Calculated properties

Within r2SCAN+rVV10, a sheet of InS in P63/mmc (2 layers) is found to have a calculated direct band gap of 1.866 eV. In experiments on bulk InS (β, orthorhombic), the smallest direct gap is 2.58 eV. Within LDA, the (11-20) surface of MgCdSTe in R3m (4.3 Å film) is found to have a surface energy of 0.41 J m⁻². Within optB88-vdW, the 2H-SiC (10-10) surface (10.7 Å thick hydrogen-passivated film) is found to have a conduction band minimum below the vacuum level of 2.03 eV. Within rev-vdW-DF2, a two-dimensional structure of orthorhombic SnSe in Pnma, no. 62 (3 layers thick) is found to have a mean nearest-neighbor separation of 2.758 angstrom, a thickness t measured between outermost atomic centres of 14.59 angstrom and an average interlayer distance d of 5.824 angstrom. the tetragonal SnCd2F6 (100) surface in I4/mmm, no. 139 (4.0 Å thick film) was studied in HSE06@PBE, where its calculated bandgap energy equals 3.01 eV. A two-dimensional structure of ScBiSb2Te6 was studied in r2SCAN (remark: doubtful), where its ionisation energy equals 5.54 eV. Within HSEsol, a (001) slab of SrSnP (slab thickness of about 9 Å, indexed in the ordered cell, Sn atoms nearest the surface replaced with In) is found to have a calculated bandgap energy of 0.58 eV. A tantalum dopant on a titanium site (Ta_Ti) in orthorhombic HfTiSi2 in Pmc21, no. 26 (12.5% Ta doping) was studied in PBE (remark: doubtful: the average over energy may be far from the value at the Fermi level itself, and can even change the other way), where its average DOS within approximately ±0.4 eV of the Fermi level equals 0.361 states/eV per atom. Within PBEsol, tetragonal NbSb2O3 in P4/mmm, no. 123 is found to have a calculated bandgap energy of 0.00 eV. B2 PtAl in Pm-3m, no. 221 was studied in PBE, where its calculated bandgap energy equals 0.00 eV. In the lab, PtAl (cubic chiral B20 (FeSi type), P213) shows a band gap of 0 eV (metallic, no gap). Within PBEsol, Y2Sc2AlInN6 in P2/m is found to have an atomic volume of 12.1 A^3/atom. Within LDA, the wurtzite MgTe (10-10) surface (12.0 Å thick film) is found to have a calculated bandgap energy of 2.23 eV. Experimentally, bulk MgTe (β, wurtzite, P63mc) has a band gap of 3.49 eV (direct). monoclinic CdGaAlTe4 in C2, no. 5 was studied in PBEsol, where its harmonic mean of the directional hole effective masses equals 0.248 m_0. Within PBEsol+D3(BJ), In in P63/mmc is found to have an average DOS within approximately ±0.2 eV of the Fermi level of 0.433 states/eV per atom. the trigonal GaAlNP (11-20) surface in P3m1, no. 156 (3.5 Å thick film) was studied in PBEsol, where its ionisation energy equals 5.61 eV. The (11-20) surface of hexagonal diamond Si in P63/mmc (3.8 Å film, hydrogen-capped) was studied in PW91, where its conduction band minimum below the vacuum level equals 2.57 eV. Within PBE, orthorhombic NbMo in Cmmm, no. 65 is found to have a cell length a of 3.227 angstrom, a lattice parameter b of 4.595 angstrom, a unit-cell parameter c of 4.524 angstrom, a crystal density of 9.350 g/cc, a mean nearest-neighbor separation of 2.779 angstrom and a min. internuclear distance of 2.779 angstrom. Within LDA, a sheet of TiZrNTe2 in R3m (2 layers) (remark: doubtful) is found to have an electron work function of 4.70 eV. A neutral vacancy on the aluminum sublattice (V_Al) (site 3 of 3) in triclinic GaAl3As4 in P1, no. 1 (32-atom cell, μ_i = μ_i(pure element)) was studied in revTPSS (remark: doubtful: it includes the strain energy of another functional's geometry), where its formation energy E_f equals 3.93 eV. The (001) surface of Zr2N in P42/mnm (6.6 Å film) was studied in LDA (remark: doubtful: it includes the strain energy of another functional's geometry), where its surface energy equals 2.69 J m⁻². Within PET-OMAD-S (machine-learned potential), the (010) surface of W2MoGe2Si4 in Imm2 (4.9 Å film) is found to have a surface energy of 2.28 J m⁻². Within optB88-vdW, a two-dimensional structure of orthorhombic WMoTe4 in Pmma, no. 51 (thickness 1 layer) is found to have an electron band mass of 0.47 m_0. A two-dimensional structure of rhombohedral BiI3 (4 layers thick) was studied in PBE+D3(BJ), where its ionisation energy equals 6.34 eV. As measured, BiI3 (R-3) has an ionisation energy of 6 eV (film, ultraviolet photoelectron spectroscopy). hexagonal Co2AsI in P-6m2, no. 187 was studied in PBEsol, where its cell length a equals 3.607 angstrom, its unit-cell parameter c equals 5.712 angstrom, its crystal density equals 8.246 g/cc, its mean nearest-neighbor separation equals 2.468 angstrom and its min. internuclear distance equals 2.404 angstrom.